{"compound": "monoclinic ordered Ge0.9375Si0.0625", "space_group": "Cm", "system": "neutral silicon on the germanium site (Si_Ge) (site 14 of 15), calculated in a cell of 64 atoms", "method": "HSE06 hybrid DFT", "computed largest eigenvalue gap in the neighborhood of the Fermi level [eV]": 0.668, "computed occupied-unoccupied gap [eV]": 0.668}
{"compound": "monoclinic Zr2Pt2Te3Se5", "space_group": "Pm", "method": "vdW-DF-cx", "computed bandgap energy [eV]": 0.0}
{"compound": "Ga4Al4N7As", "space_group": "Cm", "system": "Hg substituting for Al (site 3 of 4), 12.5% Hg", "method": "r2SCAN meta-GGA", "a [Å]": 22.41, "b [Å]": 3.208, "lattice constant c [Å]": 5.775, "avg. dopant–NN distance (3 neighbors) [Å]": 2.193, "relative change in mean atomic volume [%]": 3.185}
{"compound": "Au2Ag8In", "space_group": "C2/m", "system": "(100) surface, 14.2 Å film", "method": "DFT (PBEsol)", "computed bandgap energy [eV]": 0.0}
{"compound": "rhombohedral Y8Si3PTe4", "space_group": "R-3m", "system": "gadolinium-for-yttrium substitution (Gd_Y) (next to 3 Si and 3 Te), on 1 of 16 sublattice sites", "method": "HSEsol", "total magnetization of the cell [μ_B]": 7.023, "max. atomic spin moment m_s [μ_B]": 7.088}
{"compound": "cubic V-Pt compound VPt3", "space_group": "Pm-3m", "method": "r2SCAN meta-GGA", "density of states within about 0.4 eV of the Fermi energy [states/eV per atom]": 0.859, "near-E_F spin polarization [%]": 63.50, "max. atomic spin moment m_s [μ_B]": 1.692, "observed": "VPt3 (phase not stated): ordered moment 1 μB (for V, 1.7 K, atomically ordered)"}
{"compound": "triclinic MgTiO3 (magnesium metatitanate)", "space_group": "P-1", "method": "MACE-MPA-0 (machine-learned potential)", "remark": "without LO-TO splitting", "highest Γ-point phonon frequency [cm⁻¹]": 815, "observed": "MgTiO3 (R-3): highest zone-centre phonon 714 cm⁻¹ (powder, 293 K, Raman spectroscopy)"}
{"compound": "trigonal hafnium zirconium titanium sulfide (HfZrTiS6)", "space_group": "P3m1", "method": "MS1", "computed largest eigenvalue gap in the neighborhood of the Fermi level [eV]": 0.754, "computed occupied-unoccupied gap [eV]": 0.754}
{"compound": "Cd7HgS7Se", "space_group": "Cm", "system": "Al substituting for Cd (site 4 of 5), 1 in 14", "method": "r2SCAN-L", "remark": "doubtful: it includes the strain energy of another functional's geometry", "ΔE_sub [eV]": -0.2}
{"compound": "trigonal lanthanum palladium tin germanide (La3PdSn3Ge2)", "space_group": "P31m", "system": "neutral palladium on the germanium site (Pd_Ge), calculated in a cell of 27 atoms", "method": "HSE06 hybrid DFT", "density of states within about 0.4 eV of the Fermi energy [states/eV per atom]": 0.419}
{"compound": "tetragonal Li4OBr2", "space_group": "I4/mmm", "system": "magnesium-for-lithium substitution (Mg_Li) (10-fold site), on 1 of 36 sublattice sites", "method": "rMS-RPBEl", "total magnetization of the cell [μ_B]": 1, "max. atomic spin moment m_s [μ_B]": 0.103}
{"compound": "Mn2VCo4Ga", "space_group": "Amm2", "method": "DFT (PBEsol)", "remark": "doubtful: it relaxed to a cell whose proportions differ from the given one's by over 8%", "density of states within about 0.4 eV of the Fermi energy [states/eV per atom]": 0.642, "near-E_F spin polarization [%]": 49.48, "max. atomic spin moment m_s [μ_B]": 2.981, "ΔH_mix relative to Mn3Co4Ga (I4/mmm) and V3Co4Ga (I4/mmm) [meV/atom]": -27.09}
{"compound": "trigonal vanadium rhenium molybdenum oxide (VReMoO8)", "space_group": "P3m1", "method": "DFT-LDA", "magnetic moment [μB per atom]": 0.2}
{"compound": "tetragonal Mg-Ru compound Mg3Ru (100)", "space_group": "I4/mmm", "system": "4.1 Å thick film", "method": "HSE06 hybrid DFT", "remark": "doubtful: it includes the strain energy of another functional's geometry", "surface energy γ [J/m2]": 0.8}
{"compound": "orthorhombic lutetium copper lead selenide (LuCuPbSe3)", "space_group": "Cmcm", "system": "cadmium-for-lutetium substitution (Cd_Lu), on 1 of 6 sublattice sites", "method": "r2SCAN meta-GGA", "a [Å]": 4.008, "b [Å]": 13.56, "lattice constant c [Å]": 10.47, "avg. dopant–NN distance (6 neighbors) [Å]": 2.833, "relative change in mean atomic volume [%]": 0.623}
{"compound": "tetragonal aluminum zirconium tantalum oxide (AlZrTaO6)", "space_group": "P4_2nm", "system": "(100) surface, 4.7 Å thick film", "method": "MS0", "ionization potential (IP) [eV]": 7.8}